Crystal  Space group  System  Theory  Remark  Computed band gap [eV]  expt.
SnZn3Se3Te  R3m  -  mBEEF  -  0.00  -
AuAg2In  Pmmm  -  TPSS  -  0.00  -
In2Al3P3Sb2  R3m  -  HSE06  -  0.46  -
Fe2MnPd  Cmmm  -  HSE06  not the ground state  0.00  -
Ge3S5Se  Cm  +2% biaxial strain in the (001) plane  DSH  -  1.30  -
In3Ga2AlSb6  Pmm2  -  HSE06  -  0.67  -
InGaBAlP4  Pm  uniaxially strained by -2.4% along [001]  HSE06  -  1.26  -
Nb6CN5  Amm2  -  r2SCAN+SOC  -  0.00  -
chalcopyrite AgTlSe2  I-42d  ε_biax = -1.5% in the (100) plane  r2SCAN  -  0.00  unstrained AgTlSe2 (phase not stated): band gap 0.7 eV
Al6P3As2Sb  P3m1  -  HSE06  -  1.00  -
Ba2YTaO6 (barium yttrium tantalate)  C2/m  fixed Ba2LaTaO6 cell  SCAN  -  3.82  unstrained Ba2YTaO6 (Fm-3m): band gap 4.6 eV (powder, diffuse reflectance)
Ta2NbWC2  P3m1  -  MS-B86bl  -  0.00  -